In experiments on Li2In2GeSe6 (Cc), the band gap is 2.3 eV. Within HSE06, Li<sub>2</sub>In<sub>2</sub>GeSe<sub>6</sub> (Cc, No. 9) is found to have a theoretical E<sub>g</sub>^dir of 2.18 eV.
In the lab, LiAlSi2O6 (C2/c) shows a shear modulus of 72 GPa (spodumene, single crystal, 298 K, isotropic aggregate value) and a Poisson's ratio of 0.26 (spodumene, isotropic Voigt-Reuss-Hill average from single-crystal elastic constants). In the lab, LiAlSi2O6 (keatite type, P41212) shows a Young's modulus of 118 GPa (ceramic). spodumene (LiAlSi<sub>2</sub>O<sub>6</sub>) was studied in PBE0, where its effective isotropic shear modulus μ equals 82.9 GPa, its E<sub>iso</sub> equals 209 GPa, its ν<sub>iso</sub> equals 0.259, its C11 equals 225 GPa, its C12 equals 95.0 GPa and its C13 equals 106 GPa.
When ZnO (P63mc) is measured, the band gap is 3.2 eV (wurtzite). wurtzite ZnO was studied in HSE06, where its theoretical E<sub>g</sub>^dir equals 2.51 eV.
full-Heusler Pd<sub>2</sub>HfGa was studied in PBE+D3, where its ΔH<sub>f</sub> equals -0.74 eV atom⁻¹.
Within r²SCAN0, BaHo<sub>2</sub>CuO<sub>5</sub> (Pnma, No. 62) (remark: 4f moments left out) is found to have a Cu spin moment of 0.75 μB.
Measurements on KF (Fm-3m) find a refractive index of 1.362 (carobbiite, at 589 nm). Within HSE06, KF (Fm-3m) (remark: of the electrons alone, at long wavelengths) is found to have an index of refraction (n) of 1.37 and a birefringence of 0.000.
Experimentally, Nb3Al (Pm-3n) has a = 5.198 Å (A15, filaments in reacted powder-metallurgy wire, probably off-stoichiometric or oxygen-containing, X-ray diffraction). Within PBEsol, A15 Nb<sub>3</sub>Al is found to have an a of 5.144 Å.
When W10O29 (P2/m) is measured, the formation enthalpy is -16200 kJ/mol for W20O58 (monoclinic). W<sub>10</sub>O<sub>29</sub> (P2/m, No. 10) was studied in optB88-vdW, where its ΔH<sub>f</sub> equals -2.38 eV atom⁻¹.
When MgS (Fm-3m) is measured, the static permittivity is 11 (rock salt). Within HSE06, niningerite (MgS) is found to have a total (electronic + ionic) dielectric constant of 15.1.
InNbO<sub>4</sub> (P2/c, No. 13) was studied in r²SCAN, where its binding energy per atom relative to free atoms equals 5.88 eV atom⁻¹.
Experimentally, NdGaO3 (Pnma) has a Debye temperature of 514.2 K (77 K, from elastic constants, ultrasonic elastic constants). Within HSE06+D3, orthorhombic NdGaO<sub>3</sub> is found to have a Debye temperature θ<sub>D</sub> of 520 K.
Experiment gives NiSO4·H2O (C2/c) a volume of 9.50 Å³/atom (diffraction). Within r²SCAN, dwornikite (NiSO<sub>4</sub>·H<sub>2</sub>O) is found to have a volume of 9.5 A^3/atom.
In experiments on Ba2InSbSe5 (Cmc21), the volume is 29.56 Å³/atom (153 K, diffraction). Within LAK, Ba<sub>2</sub>InSbSe<sub>5</sub> (Cmc2<sub>1</sub>, No. 36) is found to have a volume of 32.1 A^3/atom.
Measurements on Tl4PbTe3 (I4/mcm) find a volume of 31.96 Å³/atom (diffraction). Within rev-vdW-DF2, Tl<sub>4</sub>PbTe<sub>3</sub> (I4/mcm, No. 140) is found to have a volume of 32.8 A^3/atom.
Experiment gives In2Te3 (α, F-43m) a band gap of 1.1 eV (298 K). Within HSE06 with spin-orbit coupling, In2Te3 (Imm2) (on the r2SCAN+rVV10 structure) is found to have a theoretical energy gap of 0.85 eV.
Experimentally, Cd4P2I3 (Pbca) has a volume of 28.83 Å³/atom (diffraction). Within vdW-DF3-opt2, Cd4P2I3 (Pbca) is found to have a volume of 28.8 A^3/atom.